First-principles data

| formula | space group | system | functional | calculated energy gap [eV] | experimental value |
|---|---|---|---|---|---|
| Ba2ZrTiO6 | C2/m | on the lattice of Sr2ZrTiO6 | revPBE0 | 4.8 | unstrained Ba2ZrTiO6 (alloy, Pm-3m): band gap 3.3 eV (diffuse reflectance) |
| C15 Co2Ti | - | +2% (110) biaxial strain | LDA | 0.0 | - |
| tetragonal K2Se4TaTl | I-42m, No. 121 | - | r²SCAN+D3(BJ)+SOC | 2.3 | - |
| orthorhombic Al3Ru6TaZr2 | Cmmm, No. 65 | using the Zr2TaRu6In3 cell parameters | PBEsol | 0.0 | - |
| tetragonal AsB3N2 | I-4m2, No. 119 | - | HSE12s | 1.7 | - |
| ZnSnSb2 | I-42d | - | HSE06 | 0.5 | band gap 0.4 eV (chalcopyrite) |
| tetragonal Cu2GeMgSe4 | I-4, No. 82 | - | SCAN | 0.4 | - |
| orthorhombic CaCO3 (calcium carbonate) | Imm2, No. 44 | - | B3PW91 | 6.9 | - |
| Ta2AsP | Pmc21 | on the lattice of Mo2AsP | r²SCAN+SOC | 0.0 | - |
| tetragonal ordered ZnS0.6Se0.4 | I-4m2, No. 119 | - | r2SCAN | 2.2 | - |
| triclinic V2O5 (vanadium pentoxide) | P-1, No. 2 | -2% [100] uniaxial strain | vdW-DF3-opt1 | 1.7 | unstrained V2O5 (layered bulk V2O5, Pmmn): optical gap 2.35 eV (optical measurement from earlier literature) |
| rhombohedral AlAs3Ga4N2 | R3m, No. 160 | using the Ga4AlN2P3 cell parameters | HISS | 0.0 | - |
| cubic AlTaO4 (aluminum tantalate) | F-43m, No. 216 | - | GW (G0W0 from HSE06) | 7.9 | - |
| ScHf2Ir3 | P4/mmm | - | HISS | 0.0 | - |
| Pd6AgAu3Sn2 | Cm | - | HISS | 0.0 | - |
| tetragonal Co2HfSi2 | I4/mmm, No. 139 | - | AM05 | 0.0 | - |